First-principles data

## Cd$_{5}$Mg$_{3}$S$_{7}$Se (P3m1)
MACE-MPA-0 (machine-learned potential) results
formation enthalpy: -0.93 eV/atom

## NaKO (F-43m), under 20 GPa
PBE results
a: 5.516 angstrom
calculated density: 3.090 g/cm^3
average distance from each atom to its closest neighbor: 2.389 angstrom
distance from sodium to the closest atom in its first coordination shell: 2.389 angstrom
maximum distance from Na to its first-shell neighbors: 2.389 angstrom
volumetric change: -26.26 %

## W$_{2}$NbZrN$_{4}$ (Pmm2), under biaxial strain of -1.5% in the (001) plane, other dimensions fixed
r²SCAN results
density of electronic states g(E) within roughly 0.2 eV on either side of the Fermi level: 0.227 states/eV per atom
mean in-plane stress σ$_{∥}$ (positive = tensile): -13.07 GPa

## CuAu-ordered In$_{0.5}$Ga$_{0.5}$Sb (P-4m2)
revPBE results
remark: doubtful
elastic stiffness constant C$_{44}$: 28.03 GPa
Voigt-Reuss-Hill Poisson ratio ν$_{VRH}$: 0.253
theoretical Vickers hardness (H$_{v}$, empirical model): 3.298 GPa
longitudinal acoustic velocity (polycrystalline average): 3.559 km/s
transverse sound velocity v$_{t}$ of the polycrystalline aggregate: 2.045 km/s
elastic-constant Debye temperature T$_{D}$: 208.7 K

## Zr$_{3}$CN$_{2}$ (C2/m), C2/m atomic arrangement with 50% mixed pairs
r²SCAN results
calculated density: 6.995 g/cm^3
average distance from each atom to its closest neighbor: 2.298 angstrom
a: 17.00 angstrom
unit cell dimension b: 3.276 angstrom
lattice parameter c: 5.674 angstrom
β (conventional cell): 109.5 deg

## anatase TiO$_{2}$ (I4$_{1}$/amd)
PBEsol results
lowest optical phonon frequency at Γ (imaginary shown as negative): 134.3 cm⁻¹

## PtSb2 (P-3m1)
r²SCAN+rVV10 results
volume: 23.6 Å3/atom
lab value: PtSb2 (Pa-3): volume = 22.28 Å³/atom (diffraction)

## Si$_{2}$GeO$_{6}$ (C222), +2% (010) biaxial strain
r²SCAN results
remark: doubtful
hole eff. mass (directional harmonic avg.): 2.880 m0